[DFT (LDA)] tantalum mononitride (TaN) (P6_3/mmc), (10-10) facet, thickness t = 5.1 Å: work function Φ = 4.7 eV; vs experiment: TaN (phase not stated): work function 4.3 eV (film, approximate, gate metal)
[DFT-PBE] TiO2, (100) film, about 12 Å thick, with Se for the outermost O: ionization potential = 6.5 eV
[DFT-PBEsol] dicalcium nitride (Ca2N) (R-3m), (11-20) facet, thickness t = 3.6 Å: work function Φ = 2.1 eV; vs experiment: Ca2N (R-3m): work function 3.5 eV (photoemission)
[DFT (LDA)] Re2BiCsO8 (P-3m1): density of electronic states g(E) within roughly 0.4 eV on either side of the Fermi level = 0.365 states/eV per atom
[DFT (LDA)] Li3Ga2AlO6 (C2/m), (100) surface, 4.3 Å film: theoretical min. direct gap = 2.209 eV
[DFT-PBEsol] GaIn3N4 (P-43m), Hf at the In position, 1/12 substitution (remark: doubtful): substitution energy = -3.3 eV
[HSEsol] Cu2GaAlO4 (Pnnm): theoretical min. direct gap = 3.071 eV
[DFT (r2SCAN)] YSc5N6 (C2/m), (100) surface, 9.6 Å film (remark: doubtful: it includes the strain energy of another functional's geometry): surface formation energy = 3.1 J/m2
[DFT (LDA)] β-silicon nitride (P6_3/m), O at the N position (site 1 of 2), 1/24 substitution: theoretical widest band gap in the vicinity of the Fermi level = 3.923 eV, theoretical occupied-unoccupied gap = 0.000 eV; vs experiment: undoped Si3N4 (amorphous): band gap 5.0 eV (approximate value)
[rev-vdW-DF2] W2SnHfO10 (Cm) (remark: doubtful): electron effective mass = 0.62 m_e
[LAK] MoSTe, two-dimensional (2D) nanosheet (remark: doubtful): ionization potential = 6.1 eV
[DFT-PBE] CoPdO2 delafossite, Cl at the O position, 1/14 substitution: density of electronic states g(E) within roughly 0.4 eV on either side of the Fermi level = 0.395 states/eV per atom
[HSE06@PBE] AlInO3 (R3m), (11-20) facet, thickness t = 9.7 Å: theoretical min. direct gap = 3.015 eV
[DFT-PBEsol] SnNaSb (P6_3mc): theoretical bandgap energy = 0.0 eV
[vdW-DF-cx] rutile VO2 (P42/mnm), (100) surface, 11.5 Å film: work function Φ = 5.8 eV; vs experiment: VO2 (P21/c): work function 4.81 eV
[DFT-PBEsol] TiHfSr2O6 (I4/m): ΔH_f = -3.4 eV per atom
[DFT-PBE] zinc-blende SiGe, (1 1 0) facet, hydrogen-terminated film, 15.9 Å thick: nucleus-to-nucleus film thickness excluding hydrogen atoms = 13.81 Å, minimum pair distance r_min (H atoms omitted) = 2.409 Å
[HSE03] ScKRb2H6 (Fm-3m), (1 1 0) facet, thickness t = 13.0 Å: ionization potential = 5.2 eV
[DFT-PBE] Ga3P2As (I-4m2), (1 0 0) facet, thickness t = 3.9 Å: ionization potential = 5.2 eV
[HSE06@PBE] CdPbTe2 (R3m), two-dimensional (2D) nanosheet, layer count 2 (remark: doubtful: the k-mesh, or the interpolation on it, may be too coarse): theoretical min. direct gap = 1.393 eV
[DFT-PBEsol] AlInSc3N5 (I4mm), (1 1 0) facet, thickness t = 8.9 Å: average nearest-neighbour interatomic distance = 2.113 Å, slab thickness between the outermost nuclei = 6.961 Å, minimum nearest-neighbour distance = 1.974 Å
[PBE+D3] 2H-aluminium phosphide, (10-10) facet, thickness t = 6.6 Å: CBM depth below vacuum = 3.9 eV
[HSEsol] LiNaH4N2 (Fdd2), (0 1 0) facet, thickness t = 8.4 Å: theoretical bandgap energy = 3.6 eV
[SCAN] α-zirconium monosilicide (Pnma), Al at the Si position, biaxial ε_∥ = -1.6% on (001), 25% Al: density of electronic states g(E) within roughly 0.4 eV on either side of the Fermi level = 0.357 states/eV per atom